Simulation summary

With GFN1-xTB (tight binding), we obtain for SnGe₇ (space group R3, no. 146) a calculated Eg of 0.00 eV. When SnGe7 (alloy, Fd-3m) is measured, the band gap is 0.46 eV (film, 295 K, photoluminescence peak).